Formula & Symmetry & System & Method & Remark & Result & experimental value \\
\hline
trigonal NbTi₂C₃ & P-3m1, #164 & (10-10)-oriented surface, 10.7 Å film & DFT (r2SCAN) & - & electronic density of states near the Fermi level (within about 0.2 eV) 0.255 states/eV per atom & - \\
trigonal Zr₃RuRh₂ & P-3m1, #164 & (10-10)-oriented surface, 11.9 Å film & rMS-RPBEl & doubtful: it includes the strain energy of another functional's geometry & E_surf 1.75 J/m² & - \\
Pd5Te & C2/m & (010) surface, 4.0 Å film & PET-OMat-S (machine-learned potential) & - & E_surf 1.27 J/m² & - \\
monoclinic TiWPt₂Si₄ & P2/m, #10 & - & DFT-PBEsol & - & electronic density of states near the Fermi level (within about 0.4 eV) 0.406 states/eV per atom & - \\
orthorhombic KFe₂Se₃ & Cmcm, #63 & - & DFT-PBEsol & - & electronic density of states near the Fermi level (within about 0.4 eV) 0.700 states/eV per atom; spin polarisation in the vicinity of the Fermi level -5.55 %; maximum spin magnetic moment on a single atom 0.158 Bohr magnetons & ordered moment = 2.1 μB (for Fe, 5 K, neutron powder diffraction) \\
NbRh₅ & - & slab cut parallel to the (100) plane, about 8 Å thick & DFT-PBEsol & - & a-axis length 3.837 Å; length of lattice vector b 11.45 Å; average nearest-neighbor distance 2.610 Å; z_max − z_min of the atomic positions 5.619 Å & - \\
tetragonal ordered Hf₀.₅Zr₀.₅Ga₃ & P4/mmm, #123 & substitutional aluminum on the gallium site (Al_{Ga}) (next to 8 Ga and 4 Hf), 1 in 24 & BLYP & - & electronic density of states near the Fermi level (within about 0.4 eV) 0.402 states/eV per atom & - \\
SrCoO6At & P312 & neutral At interstitial, 27-atom cell & r²SCAN+rVV10 & - & calculated largest energy gap near the Fermi level 0.287 eV; calculated electronic gap between occupied and empty levels 0.000 eV & - \\
Sc₃Sb₂Te & - & slab cut parallel to the (010) plane, about 12 Å thick ({110} on the underlying cubic axes), with As for the outermost Sb & DFT-PBEsol & - & electronic density of states near the Fermi level (within about 0.2 eV) 0.756 states/eV per atom & - \\
orthorhombic Na₂PtSe₂ & Cmc2₁, #36 & substitutional lithium on the sodium site (Li_{Na}) (8-fold site), 1 in 12 & DFT-PBEsol & - & calculated largest energy gap near the Fermi level 0.801 eV; calculated electronic gap between occupied and empty levels 0.801 eV & - \\
arsenopyrite-type IrN₂ & - & - & BLYP & - & calculated largest energy gap near the Fermi level 0.400 eV; calculated electronic gap between occupied and empty levels 0.400 eV & - \\
MAX-phase Nb₂GaC & - & substitutional bromine on the carbon site (Br_{C}), 1 in 8 & DFT-PBEsol & - & electronic density of states near the Fermi level (within about 0.4 eV) 0.461 states/eV per atom & - \\